First-principles data

HSE06 hybrid DFT predicts that LiPa2O5 (#15) has a theoretical minimum direct energy gap of 0.40 eV. HSE06 hybrid DFT gives La5AlSi2O13 (Pm) a theoretical minimum direct energy gap of 6.15 eV and a theoretical band gap including spin-orbit coupling of 6.11 eV. HSE06 hybrid DFT gives CuSnF6 (#15) a theoretical minimum direct energy gap of 4.54 eV and a theoretical band gap including spin-orbit coupling of 4.40 eV. HSE06 hybrid DFT gives Ba2BiCl (#166) a theoretical minimum direct energy gap of 1.43 eV, a theoretical band gap including spin-orbit coupling of 0.75 eV and a theoretical spin-orbit-corrected direct band-gap energy of 1.10 eV. HSE06 hybrid DFT gives NaScF4 (P31) a theoretical minimum direct energy gap of 8.85 eV and a theoretical band gap including spin-orbit coupling of 8.82 eV. HSE06 hybrid DFT predicts that double perovskite CaMnTi2O6 (#105) has a theoretical minimum direct energy gap of 2.83 eV. HSE06 hybrid DFT gives KYbMo2O8 (#60) a theoretical minimum direct energy gap of 4.39 eV. HSE06 hybrid DFT predicts that Cs2NaIrH6 (P-3m1) has a theoretical minimum direct energy gap of 3.88 eV, a theoretical band gap including spin-orbit coupling of 3.49 eV and a theoretical spin-orbit-corrected direct band-gap energy of 3.53 eV. HSE06 hybrid DFT gives SrUP2S8 (#135) a theoretical minimum direct energy gap of 2.56 eV. HSE06 hybrid DFT predicts that C15H18F2O4 (P21) has a theoretical minimum direct energy gap of 5.67 eV and a theoretical band gap including spin-orbit coupling of 5.64 eV. HSE06 hybrid DFT predicts that LiTlTcCl6 (#163) has a theoretical minimum direct energy gap of 2.61 eV. HSE06 hybrid DFT predicts that C13H13ClCuN2O2 (P-1) has a theoretical minimum direct energy gap of 2.37 eV. HSE06 hybrid DFT predicts that BaZnCl4 (#52) has a theoretical minimum direct energy gap of 6.27 eV and a theoretical band gap including spin-orbit coupling of 6.26 eV. HSE06 hybrid DFT gives Ga2Se2S (#9) a theoretical minimum direct energy gap of 2.15 eV and a theoretical band gap including spin-orbit coupling of 2.14 eV. HSE06 hybrid DFT gives Tl3TaS4 (#217) a theoretical minimum direct energy gap of 3.27 eV, a theoretical band gap including spin-orbit coupling of 2.68 eV and a theoretical spin-orbit-corrected direct band-gap energy of 2.93 eV. As measured, it has an optical gap of 2.6 eV (optical transmittance edge) and a band gap of 2.7 eV (optical absorption edge). HSE06 hybrid DFT predicts that Tl2HgPaI6 (R3) has a theoretical minimum direct energy gap of 3.15 eV. HSE06 hybrid DFT gives Fr3K2AgSb2 (R-3m) a theoretical minimum direct energy gap of 1.71 eV, a theoretical band gap including spin-orbit coupling of 1.18 eV and a theoretical spin-orbit-corrected direct band-gap energy of 1.51 eV. HSE06 hybrid DFT predicts that MnIn2F8 (C2/m) has a theoretical minimum direct energy gap of 3.41 eV. HSE06 hybrid DFT gives holmium orthoaluminate (#62) (remark: 4f levels left out) a theoretical minimum direct energy gap of 7.66 eV. HSE06 hybrid DFT gives Cs3TlV2Cl9 (C2/m) a theoretical minimum direct energy gap of 0.75 eV and a theoretical band gap including spin-orbit coupling of 0.75 eV. r²SCAN+rVV10 predicts that GdCuSnTe3 (#63) has a theoretical minimum direct energy gap of 0.96 eV and a theoretical band gap including spin-orbit coupling of 0.47 eV. r²SCAN+U predicts that NiIn2SnO6 (#146) has a theoretical minimum direct energy gap of 1.91 eV and a theoretical band gap including spin-orbit coupling of 1.90 eV. HSE06 hybrid DFT gives Ca3MnFe2O8 (#4) a theoretical minimum direct energy gap of 3.07 eV. HSE06 hybrid DFT gives ThFeH6 (R-3m) a theoretical minimum direct energy gap of 3.58 eV, a theoretical band gap including spin-orbit coupling of 3.39 eV and a theoretical spin-orbit-corrected direct band-gap energy of 3.57 eV.